Task: estimate the SevenNet-0 (machine-learned potential) result for RhFe4Ti5 (#123) (remark: without LO-TO splitting).
Answer: highest phonon wavenumber at q = 0 (without LO–TO splitting) 287 cm⁻¹

Q: What does N12-SX give for gadolinium ditelluride (#129) (+2% [001] uniaxial strain)?
A: The maximum spin magnetic moment on a single atom is 6.878 μB.

Task: estimate the PBEsol result for NiCo4 (#71).
Answer: magnetic moment per atom 1.41 μ_B/atom

Q: What does LAK give for wolframite indium tantalate (#13) (-3% [100] uniaxial strain)?
A: The electron effective mass m* is 1.14 mₑ.

Task: estimate the PBEsol result for Al5Ga3N8 (C222) (+1.5% uniaxial strain along [100], other dimensions held) (remark: doubtful).
Answer: reciprocal of the direction-averaged inverse hole effective mass 0.782 mₑ

Task: estimate the r2SCAN result for Al3Co6Y2B (#187) (-2% [0001] uniaxial strain) (remark: doubtful).
Answer: atomic volume 13.7 Å³/atom

Q: What does PBEsol give for MgLi3 (#225) (in the Li3Tl lattice)?
A: The C44 is 17.39 GPa and the Hill-averaged Poisson ratio is 0.374.

Q: What does r2SCAN give for PbSn4SiN2 (#10)?
A: The lowest zone-center optical phonon frequency (negative if imaginary) is -259.5 cm⁻¹.

Task: estimate the PBEsol result for aluminum sulfide (#44).
Answer: atomic volume 21.3 Å³/atom

Q: What does vdW-DF-cx give for Zr3MgAs (#221)?
A: The lowest zone-center optical phonon frequency (negative if imaginary) is -78.47 cm⁻¹.

Q: What does BLYP+SOC give for Al4NiTiRu2 (#99)?
A: The density of states N(E) averaged over approximately EF ± 0.2 eV is 0.604 states/eV per atom.

Q: What does LDA give for AlY3Te6 (#148) (at a pressure of 1 GPa)?
A: The theoretical Eg^dir is 1.038 eV.

Task: estimate the rev-vdW-DF2 result for pentaborane (#107).
Answer: crystal density 0.835 g/cm3 and average nearest-neighbour interatomic distance 1.237 Å
Experimentally, it has a density of 0.76 g/cm³ (tetragonal, single crystal).

Q: What does HSE06 give for BiCuLi2S4 (#121)?
A: The theoretical Eg^dir is 0.736 eV and the reciprocal of the direction-averaged inverse hole effective mass is 0.411 mₑ.

Task: estimate the r2SCAN result for Sn2PbCaO6 (#25) (at a pressure of 6 GPa).
Answer: atomic volume 13.0 Å³/atom

Task: estimate the PET-OMat-S (machine-learned potential) result for Ti2VAu (Ama2).
Answer: VRH shear modulus G 68.82 GPa, aggregate Young's modulus Y (VRH) 177.8 GPa, total energy with respect to the P42/mmc structure -7.52 meV atom⁻¹, Hill-averaged Poisson ratio 0.292, isotropic aggregate VP 5.111 km/s and vt (polycrystal) 2.771 km/s

Q: What does HSE06 give for GeSiO4 (I41md)?
A: The theoretical Eg is 5.29 eV.

Task: estimate the PBEsol result for A15 SnZr3 (#223).
Answer: atomic volume 21.5 Å³/atom
When it is measured, the volume is 22.31 Å³/atom (diffraction).

Task: estimate the PET-OMat-S (machine-learned potential) result for Pt5Ba6O15 (#155).
Answer: atomic volume 16.3 Å³/atom

Task: estimate the HSE06 result for Al4IrRh3 (#123).
Answer: C33 391.4 GPa, C44 130.2 GPa, Hill-averaged Poisson ratio 0.263, isotropic aggregate VP 6.440 km/s, vt (polycrystal) 3.652 km/s and elastic-constant Debye temperature TD 512.4 K

Task: estimate the r2SCAN result for InHgPS (#160) (in the HgInPSe lattice).
Answer: average nearest-neighbour interatomic distance 2.533 Å and average distance from the S site to its 4 nearest neighbors 2.664 Å

Task: estimate the PBEsol result for Ba6Bi3O2 (I4/mmm).
Answer: atomic volume 35.5 Å³/atom

Q: What does MACE-MPA-0 (machine-learned potential) give for CoRuMo (#194) (+2.25% [1-100] uniaxial strain, lateral dimensions fixed)?
A: The E(ε) − E(0) is 8.646 meV atom⁻¹ and the axial stress under uniaxial loading (tensile positive) is 8.867 GPa.

Q: What does r2SCAN give for ZnCuS2O8 (#12) (ε_biax = +0.75% in the (001) plane)?
A: The atomic volume is 11.2 Å³/atom.

Q: What does PBEsol give for Ga3ZnIr4 (#123)?
A: The ΔEf is -0.40 eV/atom.

Task: estimate the EAM (force field) result for Au3Cu3Pt2 (#10).
Answer: atomic volume 14.5 Å³/atom

Task: estimate the rMS-RPBEl result for titanium monosilicide (#221).
Answer: density of states N(E) averaged over approximately EF ± 0.2 eV 1.441 states/eV per atom and mean Fermi velocity ⟨vF⟩ 2.573 10⁵ m/s

Q: What does HSE06 give for Gd2MoO2 (I4/mmm) (+2% uniaxial strain along [001])?
A: The magnetic moment per atom is 3.61 μ_B/atom.

Task: estimate the PBEsol result for Cd3Mg2S3Se2 (#44) (+1% [001] uniaxial strain, lateral dimensions fixed).
Answer: theoretical Eg^dir 1.278 eV

Q: What does LDA give for thiogallate-type cadmium aluminum selenide (ε_biax = -0.8% in the (001) plane)?
A: The reciprocal of the direction-averaged inverse hole effective mass is 0.363 mₑ, the E(ε) − E(0) is 0.477 meV atom⁻¹ and the average in-plane stress (tensile positive) is -0.392 GPa.

Q: What does PBEsol give for RuNb7 (#229)?
A: The density of states N(E) averaged over approximately EF ± 0.2 eV is 1.050 states/eV per atom.

Q: What does PET-OMat-S (machine-learned potential) give for SnSi5 (#164)?
A: The atomic volume is 22.4 Å³/atom.